DFT results

SrHg₅Bi₄ [P-3m1] by r2SCAN => mean atomic volume 32 Å3/atom
Ta₂NbW₅ [Cmmm] by r2SCAN+SOC => mean atomic volume 17 Å3/atom
Y₂Cu₂Ga [Cmmm] by SevenNet-0 (machine-learned potential) => mean atomic volume 20 Å3/atom
Sc₄AlSeS₂ [P2/m] by SevenNet-l3i5 (machine-learned potential) => mean atomic volume 20 Å3/atom
MnFe₃B₄ [C2/m] by MACE-MPA-0 (machine-learned potential) => mean atomic volume 8 Å3/atom
Mo₂PtNiSi₂ [F-43m] by PBEsol => mean atomic volume 15 Å3/atom
Cd₂SeTe [P-4m2], +3% uniaxial deformation along [100] by LDA => mean atomic volume 31 Å3/atom
Ag₂InCl₅ [Cmcm] by PBEsol => mean atomic volume 26 Å3/atom
Pb3SnSe3Te [Amm2] by WC => mean atomic volume 30 Å3/atom
CdSc₂Zr [P4/mmm] by r2SCAN => mean atomic volume 23 Å3/atom
Ru4PtGa5 [P4/mmm] by HSE06 => mean atomic volume 14 Å3/atom
Sn₃Ge₃Se₅Te [P4mm], -1.6% (001) biaxial strain by HSE06 => mean atomic volume 25 Å3/atom
Cd₃ZnS₄ [C2/m] by PET-OMAD-S (machine-learned potential) => mean atomic volume 19 Å3/atom
RbKNaAs [P6₃mc] by r2SCAN => mean atomic volume 34 Å3/atom
PtCuAl [Imma], at 10 GPa by r2SCAN => mean atomic volume 13 Å3/atom
InOBr [Pmmn] by r2SCAN+D3(BJ) => mean atomic volume 21 Å3/atom
BaSr₅Au₄Zn₄As₈ [C2/m], external pressure of 1 GPa by SevenNet-0 (machine-learned potential) => mean atomic volume 25 Å3/atom
KIrSe₂ [R-3m] by SCAN => mean atomic volume 22 Å3/atom
AgSn [Cmcm] by LDA => mean atomic volume 21 Å3/atom
Sc3Pd4Zn2 [C2/m] by r2SCAN+rVV10 => mean atomic volume 17 Å3/atom
TaW₂Re₄ [I4mm] by SCAN+rVV10 => mean atomic volume 15 Å3/atom
La₂CuSn₆ [Amm2], +3% (001) biaxial strain by PET-OMAD-S (machine-learned potential) => mean atomic volume 27 Å3/atom
ZrIr₂Si₃ [I4/mmm] by PBEsol => mean atomic volume 16 Å3/atom
La₃NbO₇ [Pnma], +2.4% (100) biaxial strain by PBEsol => mean atomic volume 15 Å3/atom [lab value: unstrained La3NbO7 (Pnma): volume = 14.94 Å³/atom (diffraction)]
ilmenite-type MgGeO₃ [R-3], +0.5% uniaxial deformation along [0001] by r2SCAN => mean atomic volume 10 Å3/atom [lab value: unstrained MgGeO3 (R-3): volume = 9.67 Å³/atom (diffraction)]
Li₅MnPt₆ [Immm] by SevenNet-0 (machine-learned potential) (remark: not the ground state) => mean atomic volume 14 Å3/atom
C6H7FO3 [P1], at 4 GPa by PET-OMat-S+D3(BJ) (machine-learned potential) => mean atomic volume 7 Å3/atom [lab value: C6H7FO3 (P1) at ambient pressure: volume = 8.39 Å³/atom (150 K, diffraction)]
MoPtSe2Te2 [P-3m1] by rev-vdW-DF2 => mean atomic volume 23 Å3/atom
BeZnTe₂ [P-4m2], -0.75% (001) biaxial strain by WC => mean atomic volume 25 Å3/atom
HfN [P-62m] by SOGGA => mean atomic volume 12 Å3/atom [lab value: HfN (Fm-3m): volume = 11.53 Å³/atom (diffraction)]
Cr₂ZrTi₂CN₄ [Imm2] by PBEsol => mean atomic volume 10 Å3/atom
CsHTe [P2₁/m], external pressure of 1 GPa by HSE06 => mean atomic volume 34 Å3/atom